Computed values

KSrCO3F (P-6m2) (+3% uniaxial strain along [0001]) was studied in r²SCAN, where its calculated E_g (direct) equals 4.633 eV. Measurements on unstrained KSrCO3F (P-6m2) find an optical gap of 6.36 eV (single crystal, UV transmission cut-off wavelength).
Zr3Mn3Bi2 (R32) (spins alternating (0001) planes) was studied in AM05, where its net spin moment equals 0.0 μ_B/atom.
Within HSE06, HfSiC2 (P6_3mc) (-1.6% biaxial strain in the (0001) plane) is found to have a calculated E_g (direct) of 1.437 eV.
NbTa5IrPt (Pmm2) (+1% biaxial strain in the (100) plane) was studied in LAK, where its calculated electronic band gap equals 0.0 eV.
Within PBEsol, ordered In0.5Al0.5Sb0.5As0.5 (Pmm2) is found to have a frequency of the lowest Γ-point optical mode (negative values denote imaginary frequencies) of 53.51 cm^-1.
NiCu (P-3m1) was studied in PBE, where its net spin moment equals 0.2 μ_B/atom.
Within PET-MAD-S 1.6 (machine-learned potential), Mg2CdZnS4 (I-42m) (+1.2% biaxial strain in the (001) plane) is found to have a strain energy E_s of 1.148 meV/atom and an average in-plane normal stress (+ tensile, − compressive) of 0.673 GPa.
Within HSE06, Ni2AlO4 (Fd-3m) is found to have a calculated electronic band gap of 0.0 eV.
A sheet of HfTe2 (hafnium ditelluride) was studied in LDA, where its frequency of the lowest Γ-point optical mode (negative values denote imaginary frequencies) equals 103.0 cm^-1.
VI3O9 (P6_3) was studied in PBE+U, where its ΔH_f equals -1.2 eV per atom.
ZnCl2 (R-3m) was studied in r2SCAN+rVV10, where its volume per atom equals 21 Å³ per atom. When ZnCl2 (P21/c) is measured, the volume is 25.33 Å³/atom (diffraction).
Within PBEsol, GdCuInO4 (I4mm) is found to have a ΔH_f of -1.9 eV per atom.
tetragonal BaNi2As2 (+2.4% uniaxial strain along [110]) was studied in PBEsol, where its volume per atom equals 19 Å³ per atom.
Within PBEsol, WNiAl2 (Fm-3m) is found to have a volume per atom of 14 Å³ per atom.
Within PBE, Mn3Co3Al2N2 (Pmmm) (on the lattice of Mn3Co3Ga2N2) is found to have a density of states within about 0.2 eV of the Fermi energy of 0.786 states/eV per atom, a spin polarisation of the electronic states near the Fermi level of -1.45 % and a maximum spin magnetic moment on a single atom of 0.959 μ_B.
Within PET-MAD-S 1.6 (machine-learned potential), SiGe7 (Pmm2) is found to have a ΔH_f of 0.0 eV per atom.
Within HSE06@PBE, a sheet of ZrPtS2Se2 (-0.75% biaxial strain in its plane) (remark: doubtful) is found to have an electron affinity of 4.6 eV.
Within GFN1-xTB (tight binding), SnSi5Ge6 (Pm) (-0.8% uniaxial strain along [100]) is found to have a hole eff. mass (directional harmonic avg.) of 0.164 m0, a strain energy E_s of 0.450 meV/atom and a uniaxial stress σ (positive in tension) of -0.751 GPa.
ordered Sn0.5Ge0.5S0.25Se0.75 (Pm) (-2% biaxial strain in the (001) plane) was studied in rev-vdW-DF2, where its calculated electronic band gap equals 0.2 eV.
ordered Hf0.25Ti0.75O2 (Immm) (+1.5% uniaxial strain along [010]) was studied in PET-OMAD-S (machine-learned potential), where its volume per atom equals 11 Å³ per atom.
Within LDA, Ta2VSi6 (C222) is found to have a density of states within about 0.2 eV of the Fermi energy of 0.404 states/eV per atom.
IrO2 (iridium dioxide) (P4_2/mnm) (+1% biaxial strain in the (110) plane) was studied in PBE, where its frequency of the lowest Γ-point optical mode (negative values denote imaginary frequencies) equals 170.7 cm^-1.
ordered PdGe0.5Si0.5 (P2_1/m) was studied in PBEsol, where its ΔH_f equals -0.5 eV per atom.
corundum-type indium sulphide (+3% biaxial strain in the (11-20) plane, other dimensions held) was studied in PBEsol, where its average nearest-neighbor distance equals 2.597 Å, its shortest bond length from S to its first coordination sphere equals 2.589 Å and its maximum first-shell S–neighbour separation r_max equals 2.757 Å.
TiSi (titanium monosilicide) (Cmmm) (-2.4% uniaxial strain along [001]) was studied in PBEsol, where its density of states within about 0.2 eV of the Fermi energy equals 0.585 states/eV per atom, its average v_F equals 4.513 10⁵ m/s, its strain energy E_s equals 4.689 meV/atom and its uniaxial stress σ (positive in tension) equals -4.223 GPa.
Within EAM (force field), AgCuAl2 (P-6m2) (-1.5% biaxial strain in the (0001) plane) (remark: doubtful: it relaxed to a cell whose proportions differ from the given one's by over 8%; without LO-TO splitting) is found to have a highest-frequency Γ mode without LO–TO splitting of 270 cm^-1.
hexagonal rubidium nickel fluoride was studied in PBE+U, where its ΔH_f equals -2.6 eV per atom.
Within GFN1-xTB (tight binding), GaN (gallium(III) nitride) (+2% biaxial strain in the (0001) plane) is found to have a frequency of the lowest Γ-point optical mode (negative values denote imaginary frequencies) of 95.91 cm^-1.
Within vdW-DF-cx, rutile germanium oxide (P4_2/mnm) (at 12 GPa) is found to have a calculated E_g (direct) of 1.457 eV. Measurements on GeO2 (rutile, P42/mnm) at ambient pressure find a band gap of 4.68 eV (10 K, optical absorption).
Within MACE-MPA-0 (machine-learned potential), ordered Si0.5Sn0.5 (I-4m2) is found to have a volume per atom of 22 Å³ per atom.
RbNb2O5 (Cmmm) (-2.25% biaxial strain in the (001) plane) was studied in rev-vdW-DF2, where its density of states within about 0.2 eV of the Fermi energy equals 0.190 states/eV per atom, its strain energy E_s equals 18.91 meV/atom and its average in-plane normal stress (+ tensile, − compressive) equals -11.15 GPa.
ordered TaWSe3.5Te0.5 (P3m1) was studied in PBE+D3(BJ), where its density of states within about 0.4 eV of the Fermi energy equals 0.370 states/eV per atom.